{"compound": "rhombohedral AlB5N6", "space_group": "R3", "method": "HSE06@PBE", "calculated largest energy gap near the Fermi level [eV]": 6.612, "calculated ε(lowest unoccupied) − ε(highest occupied) [eV]": 6.612}
{"compound": "(11-20) hexagonal TaNbN2 surface", "space_group": "P-6m2", "system": "8.8 Å film", "method": "GGA-PBEsol", "density of states within about 0.2 eV of the Fermi energy [states/eV per atom]": 0.536}
{"compound": "FePS3", "system": "sheet", "method": "LDA", "conduction band minimum below the vacuum level [eV]": 4.59}
{"compound": "(100) monoclinic Na2BiSbO4 surface", "space_group": "C2", "system": "11.8 Å film", "method": "PBE+D3", "calculated band gap E_g [eV]": 1.57}
{"compound": "cubic CsO4Cl", "space_group": "F-43m", "method": "GGA-PBE", "cell volume per atom [Å³/atom]": 22.0, "expt.": "volume = 21.01 Å³/atom (diffraction)"}
{"compound": "Zn2SeO", "space_group": "Cmmm", "method": "GGA-PBE", "average distance between Se and its 4 nearest neighbours [Å]": 2.460}
{"compound": "monoclinic WMoO6", "space_group": "Pm", "system": "freestanding sheet, 1 layer", "method": "LDA", "remark": "doubtful", "conduction band minimum below the vacuum level [eV]": 7.95}
{"compound": "hexagonal BN", "space_group": "P-6m2", "system": "freestanding sheet, 2 layers", "method": "non-SCC DFTB+LJ (tight binding)", "calculated band gap E_g [eV]": 3.94, "expt.": "BN (P-6m2): optical gap = 5.83 eV (film, 1 layer, UV-vis absorption)"}